DFT results

Within r2SCAN, LuTaOs2 in Fm-3m is found to have a volume of 16.9 Å³ per atom.

Within r2SCAN+U, KFeF4 in P-6m2 is found to have a volume of 22.7 Å³ per atom. Experimentally, KFeF4 (Pmn21) has a volume of 15.11 Å³/atom (diffraction).

Within HSEsol, ThSe2 in Pnma is found to have a volume of 24.8 Å³ per atom. Measurements on it find a volume of 25.41 Å³/atom (diffraction).

Within PBE, RaBr2 in Pnma is found to have a volume of 37.9 Å³ per atom.

Within PBE, TiVMo in I4mm is found to have a volume of 15.3 Å³ per atom.

Within PBE+U, MnF3 in C2/m is found to have a volume of 13.2 Å³ per atom. Measurements on MnF3 (C2/c) find a volume of 12.55 Å³/atom (diffraction).

Within r2SCAN+rVV10, Th2CF2 in R-3m is found to have a volume of 17.4 Å³ per atom.

Within r2SCAN+rVV10, Rb2CuMnCl6 in P4/mbm is found to have a volume of 24.0 Å³ per atom.

Within HSE06, Al2MgSe4 in R-3m is found to have a volume of 25.5 Å³ per atom.

Within r2SCAN+U, UNiSr2O6 in C2/m is found to have a volume of 13.6 Å³ per atom.

CaMgCdAs2 in P3m1 was studied in r2SCAN, where its volume equals 23.7 Å³ per atom.

KCo2F7 in P21/c was studied in r2SCAN, where its volume equals 13.9 Å³ per atom.